| compound | space group | system | functional | remark | result | experiment |
|---|---|---|---|---|---|---|
| cubic Rb<sub>3</sub>Bi | #225 | -0.8% [110] uniaxial strain | DFT-PBEsol | - | cell volume per atom 44.1 Å^3/atom | - |
| CaPt<sub>5</sub> | #191 | - | DFT-PBE | - | electronic DOS in a window of about ±0.2 eV centered on the Fermi energy 0.612 states/eV per atom | - |
| ordered W<sub>0.5</sub>Mo<sub>0.5</sub>Te<sub>2</sub> | #164 | (0001) in-plane biaxial strain of +2% | rev-vdW-DF2 | - | strain energy 9.100 meV atom⁻¹; mean in-plane normal stress in the tension-positive convention 2.840 GPa | - |
| 2H-AlN | - | - | PET-OMat-S+D3(BJ) (machine-learned potential) | without LO-TO splitting | highest phonon wavenumber at q = 0 (without LO–TO splitting) 722 1/cm | AlN (F-43m): highest zone-centre phonon = 646 cm⁻¹ (film, infrared spectroscopic ellipsometry) |
| In<sub>3</sub>Al<sub>2</sub>PSb<sub>4</sub> | #160 | - | BLYP | - | electronic DOS in a window of about ±0.2 eV centered on the Fermi energy 0.040 states/eV per atom | - |
| PbSe | #225 | lattice parameters set to PbS values | PET-OMAD-S (machine-learned potential) | - | Hill shear modulus 25.40 GPa; Hill-averaged Young's modulus 68.68 GPa; elastic stiffness constant C<sub>11</sub> 197.9 GPa; elastic stiffness constant C<sub>12</sub> 16.76 GPa; elastic stiffness constant C<sub>44</sub> 6.66 GPa; polycrystalline Poisson's ratio ν (Hill average) 0.352 | unstrained PbSe (Fm-3m): shear modulus = 25.3 GPa (300 K, from measured sound speeds, ultrasonic pulse-echo), Young's modulus = 64.3 GPa (polycrystal, resonant ultrasound spectroscopy), C12 = 19.3 GPa (300 K), C44 = 15.9 GPa (300 K), Poisson's ratio = 0.27 (polycrystal, PECS sintered); unstrained PbSe (cubic, Fm-3m): C11 = 124 GPa |
| YAlO<sub>3</sub> | #155 | - | DFT-PBE | without LO-TO splitting | highest phonon wavenumber at q = 0 (without LO–TO splitting) 678 1/cm | - |
| MgHfO<sub>3</sub> | #99 | lattice parameters set to MgTiO<sub>3</sub> values | DFT-PBEsol | - | computed direct gap E<sub>g</sub>,dir 2.469 eV | - |
| HfSnSSe<sub>3</sub> | #156 | - | PBE+D3(BJ) | - | cell volume per atom 24.4 Å^3/atom | - |
| GaZn | #123 | - | PET-MAD-S 1.6 (machine-learned potential) | - | cell volume per atom 16.6 Å^3/atom | - |
| ordered Hf<sub>0.5</sub>Zr<sub>0.5</sub>Se<sub>2</sub> | - | isolated sheet | DFT-PBEsol | - | VBM depth below vacuum 5.49 eV | - |
| 4H-SiC | - | ε<sub>biax</sub> = +1.5% in the (0001) plane, all other strains zero | PET-OMat-S (machine-learned potential) | - | strain energy 8.329 meV atom⁻¹; mean in-plane normal stress in the tension-positive convention 8.175 GPa | - |
| ReSSe | #186 | - | LAK | - | electronic DOS in a window of about ±0.2 eV centered on the Fermi energy 0.680 states/eV per atom | - |
| CrSe2 | - | sheet, +4% uniaxial strain in its plane, at right angles to a shortest lattice vector, other dimensions held | DFT-r2SCAN | - | work function φ 6.18 eV | - |
| CaHg<sub>2</sub>Sb<sub>2</sub> | #139 | 8 GPa | DFT-PBE | - | electronic DOS in a window of about ±0.2 eV centered on the Fermi energy 0.428 states/eV per atom | - |
| Cu<sub>2</sub>InGaO<sub>4</sub> | #164 | - | WC | - | computed direct gap E<sub>g</sub>,dir 0.982 eV | - |
| Ti<sub>2</sub>CN | #166 | - | DFT-PBE | - | electronic DOS in a window of about ±0.2 eV centered on the Fermi energy 0.329 states/eV per atom | - |
| cubic Laves phase CaNi<sub>2</sub> | - | - | vdW-DF-cx | - | enthalpy of formation -0.14 eV per atom | - |
| Ca<sub>2</sub>CoF<sub>6</sub> | #64 | - | DFT-r2SCAN | - | net magnetic moment μ 0.33 μB per atom | - |
| Hf<sub>6</sub>TaC<sub>4</sub>N<sub>3</sub> | #160 | - | DFT-PBEsol | - | cell volume per atom 11.7 Å^3/atom | - |
| CoCuSi<sub>2</sub> | #31 | lattice parameters set to CoAuSi<sub>2</sub> values | DFT-PBE | - | mean NN distance 2.364 angstrom; ⟨d<sub>NN</sub>⟩ (Cu site, 10-fold coordination) 2.639 angstrom | - |
| Mg<sub>2</sub>HfSiO<sub>6</sub> | #146 | +1.2% [0001] uniaxial strain | DFT-PBE | - | strain energy 0.837 meV atom⁻¹; uniaxial stress (tension positive) 2.517 GPa | - |
| HfCrN<sub>2</sub> | #164 | - | DFT-r2SCAN | - | cell volume per atom 10.6 Å^3/atom | - |
| SnZnS<sub>2</sub> | #187 | - | SevenNet-0 (machine-learned potential) | doubtful: it includes the strain energy of another functional's geometry | enthalpy of formation -0.44 eV per atom | - |